Simulation summary

When the (11-20) surface of InGaSbAs (P3m1) (6.4 Å film) is calculated with DFT (LDA), the calculated smallest direct gap is 0.801 eV.

When a (110) film of BN (about 8 Å thick) is calculated with PBE0@PBE, the calculated smallest direct gap is 5.341 eV.

When a freestanding sheet of HfSSe (C2/m, No. 12) (thickness of 3 layers) is calculated with HSE06@PBE, the calculated smallest direct gap is 1.666 eV.

We ran HSEsol on the (11-20) surface of MgZn2O3 (P3m1) (9.8 Å film) and found that its calculated smallest direct gap is 3.167 eV. Experiment gives MgZn2O3 (alloy, P63mc) a band gap of 3.99 eV (film, optical transmission).

We ran HSE06@PBE on a freestanding sheet of MoWSe₄ (Pmma, No. 51) (layer number N = 1) and found that its calculated smallest direct gap is 2.054 eV. As measured, bulk MoWSe4 (alloy, P63/mmc) has a smallest direct gap of 1.6 eV (80 K, reflectance).

When the (10-10) surface of wurtzite ZnO (P63mc) (11.2 Å film) is calculated with DFT-PBEsol, the calculated smallest direct gap is 0.865 eV. In the lab, bulk ZnO (wurtzite, P63mc) shows a band gap of 3.44 eV (low temperature).

When 2H-SnS₂ (P3̄m1, No. 164) is calculated with DFT-HSE06, the calculated smallest direct gap is 2.722 eV. Measurements on it find a smallest direct gap of 2.88 eV (CdI2 type, single crystal, forbidden direct transitions, optical absorption).

We ran DFT-HSE06 on rutile TiO₂ and found that its calculated smallest direct gap is 3.322 eV. In experiments on it, the smallest direct gap is 3.2 eV (rutile).

When the cristobalite-type GeO₂ (1 0 0) surface (P4₁2₁2, No. 92) (9.9 Å slab) is calculated with rSCAN, the calculated smallest direct gap is 3.649 eV. As measured, bulk GeO2 (rutile, P42/mnm) has a band gap of 4.6 eV.

We ran HSE06@PBE on a freestanding sheet of WSeTe (P3̄m1, No. 164) (thickness of 2 layers) and found that its calculated smallest direct gap is 1.835 eV.

We ran HSE06@PBE on the chalcopyrite-type LiPN₂ (1 1 0) surface (4.8 Å slab) and found that its calculated smallest direct gap is 4.292 eV.

When the SrBaF₄ (1 0 0) surface (P4/nmm, No. 129) (8.4 Å slab) is calculated with HSE06@PBE, the calculated smallest direct gap is 7.432 eV.